Computed values

[r2SCAN] PdPbF6 (space group R-3) (remark: doubtful: two programs disagree under PBEsol): unit-cell parameter a = 5.309 angstrom
[EV93] Ag₂MgS₄Si (space group I-4, No. 82): directional harmonic mean hole mass ⟨1/m_h*⟩⁻¹ = 1.261 m0
[r2SCAN] Ba₂O₉V₃ (space group P2₁, No. 4), (001) in-plane biaxial strain of +1%, no out-of-plane cell relaxation: net magnetization = 0.07 μ_B/atom
[r2SCAN] Au₂In₂SbSn (space group R3m, No. 160): density of electronic states g(E) within roughly 0.2 eV on either side of the Fermi level = 0.306 states/eV per atom
[HISS] MgPd₅ (space group Cmmm, No. 65): V/N = 15.1 Å³ per atom
[PET-OMat-S (machine-learned potential)] ordered GeS₀.₈Se₀.₂ (space group C2/m, No. 12): bulk modulus = 57 GPa
[HSE03] CuGaLaNi (space group R3m, No. 160), -3% uniaxial strain parallel to [1-100]: V/N = 19.0 Å³ per atom
[revTPSS] LiNaO₄Te (space group I-4, No. 82), +1.6% uniaxial strain parallel to [110]: calculated E_gap = 3.28 eV
[r2SCAN+rVV10] Br₄PbSr (space group P2/m, No. 10): maximum zone-centre phonon frequency ω_max of the modelled cell = 162.2 cm⁻¹
[r2SCAN] Cd₃S₂Te₄Zn₃ (space group Cm, No. 8): ΔE_f = -0.60 eV atom⁻¹
[optB88-vdW] Pd, +1.6% uniaxial deformation along [111], cell otherwise fixed: density of electronic states g(E) within roughly 0.2 eV on either side of the Fermi level = 2.343 states/eV per atom, average electron speed at the Fermi level = 2.742 10⁵ m/s, ħω_p (directional average) = 7.005 eV, intraband plasma frequency ω_p (E ∥ ab) = 7.104 eV, intraband plasma frequency ω_p (E ∥ c) = 6.802 eV, ρ_0λ averaged over transport directions = 4.436 10⁻¹⁶ Ω m² [expt.: unstrained Pd (Fm-3m): plasma energy = 5.5 eV, plasma energy = 5.46 eV (Drude fit by eye to infrared optical constants)]
[PBEsol] Cd₅MgS₆ (space group Cm, No. 8): V/N = 24.3 Å³ per atom
[LAK] AlTaW₆ (space group P4/mmm, No. 123) (remark: doubtful): density of electronic states g(E) within roughly 0.2 eV on either side of the Fermi level = 0.662 states/eV per atom
[PBEsol] GaMg₆Sn (space group Amm2, No. 38): V/N = 21.6 Å³ per atom
[HISS] BaFNiP (space group P4/nmm, No. 129), (001) in-plane biaxial strain of +1.6%, no out-of-plane cell relaxation: calculated E_gap = 0.00 eV
[PBEsol] La2CdCuSi2 (space group P-6m2) (remark: without LO-TO splitting): maximum zone-center phonon frequency (no LO-TO splitting) = 335 cm⁻¹
[PBEsol] KRbS (space group F-43m, No. 216): ΔE_f = -1.05 eV atom⁻¹
[optB88-vdW] SrZn2P (space group I-4m2): calculated E_gap = 0.00 eV
[LDA] Co₄RhTa (space group F-43m, No. 216): density of electronic states g(E) within roughly 0.2 eV on either side of the Fermi level = 1.766 states/eV per atom, spin polarization near the Fermi level = -57.82 %, highest spin magnetic moment among all atomic sites = 1.206 Bohr magnetons
[M06-HF] Au₂SiTe₄Zn (space group I-42m, No. 121): calculated E_gap = 4.80 eV
[AM05] Br₂K (space group C2/m, No. 12), (100) in-plane biaxial strain of +4.5%, no out-of-plane cell relaxation: energy relative to the unstrained structure = 11.52 meV per atom, average in-plane stress (σ_xx + σ_yy)/2 (tensile > 0) = 0.851 GPa
[HSE06] Ge₂Pb₂STe₃ (space group R3m, No. 160), (0001) biaxial strain, ε = +1.2%: lattice strain Δd/d_0 of the (0001) planes = -1.302 %
[PBEsol] TiCuZnSn (space group Pmmm): lowest zone-center optical phonon frequency (negative if imaginary) = 84.10 cm⁻¹
[PBEsol] CdZn4Te5 (space group R3m): c13 = 28.35 GPa, c33 = 91.68 GPa, c44 = 17.80 GPa, Poisson's ratio (Voigt–Reuss–Hill average) = 0.307, longitudinal sound speed in the polycrystalline material = 3.624 km s⁻¹, transverse sound velocity v_t of the polycrystalline aggregate = 1.913 km s⁻¹